## yttrium scandium indium nitride (YSc2In3N6) (C2/m, No. 12)
r2SCAN results
cell volume per atom: 12.6 A^3/atom

## R-niobium(V) oxide
PBE results
cell volume per atom: 14.3 A^3/atom
expt.: volume 14.64 Å³/atom (diffraction)

## Sn3Se4S2 (P-1, No. 2)
SevenNet-0+D3(BJ) (machine-learned potential) results
cell volume per atom: 24.1 A^3/atom

## barium cobalt arsenide (BaCo2As2) (I4/mmm, No. 139)
CHGNet 0.3.0 (machine-learned potential) results
cell volume per atom: 19.9 A^3/atom

## ordered BaHf0.5Zr0.5O3 (P4/mmm, No. 123)
PBE results
cell volume per atom: 15.0 A^3/atom

## Sn2SiGe3 (P3m1, No. 156)
PBEsol results
cell volume per atom: 26.1 A^3/atom

## Al5InAs3P3 (P1)
GFN1-xTB (tight binding) results
cell volume per atom: 22.1 A^3/atom

## ordered Ge0.5Si0.5O2 (P-42_1m, No. 113)
PBE results
cell volume per atom: 8.8 A^3/atom

## 2H-zinc selenide
PET-OMat-S+D3(BJ) (machine-learned potential) results
cell volume per atom: 22.7 A^3/atom
expt.: volume 22.39 Å³/atom (diffraction)

## Fe (iron) (Fm-3m, No. 225)
PBEsol results
remark: doubtful
cell volume per atom: 9.9 A^3/atom
expt.: volume 11.58 Å³/atom (diffraction)

## gamma-triphosphorus pentanitride
r2SCAN results
cell volume per atom: 9.3 A^3/atom
expt.: volume 9.25 Å³/atom (diffraction)

## thallium vanadium selenide (Tl3VSe4) (I-43m, No. 217)
MACE-MPA-0 (machine-learned potential) results
cell volume per atom: 29.7 A^3/atom

## GeBiInTe4 (R3m)
rVV10 results
cell volume per atom: 32.6 A^3/atom

## YB2C2 (P4/mbm, No. 127)
PBEsol results
cell volume per atom: 10.0 A^3/atom

## rhombohedral tungsten disulfide
r²SCAN+rVV10 results
cell volume per atom: 18.1 A^3/atom
expt.: volume 17.74 Å³/atom (diffraction)

## anhydrite (calcium sulfate) (Cmcm, No. 63)
r2SCAN results
cell volume per atom: 12.7 A^3/atom
expt.: volume 12.73 Å³/atom (diffraction)

## indium gallium aluminum arsenide (InGaAlAs3) (P6_3mc, No. 186)
PBEsol results
cell volume per atom: 24.5 A^3/atom

## ordered CdS0.6Se0.2Te0.2 (R3m, No. 160)
PET-OMat-S (machine-learned potential) results
cell volume per atom: 28.8 A^3/atom

## strontium ruthenium tin oxide (Sr2RuSnO6) (I4/m, No. 87)
LDA results
remark: not the ground state
cell volume per atom: 12.2 A^3/atom

## ZrGeO4 (zirconium germanate) (F222, No. 22)
vdW-DF-C09 results
cell volume per atom: 12.8 A^3/atom
expt.: ZrGeO4 (I41/a): volume 10.41 Å³/atom (diffraction)

## MgCdSSe (P3m1)
PBEsol results
cell volume per atom: 25.3 A^3/atom

## alpha-quartz silica (P3_221, No. 154)
PBE results
cell volume per atom: 13.0 A^3/atom
expt.: volume 12.58 Å³/atom (diffraction)

## beta-hafnium nitride iodide
PET-OMat-S+D3(BJ) (machine-learned potential) results
cell volume per atom: 20.3 A^3/atom

## rock-salt GaAs (Fm-3m)
GFN1-xTB (tight binding) results
cell volume per atom: 19.6 A^3/atom
expt.: GaAs (F-43m): volume 22.59 Å³/atom (diffraction)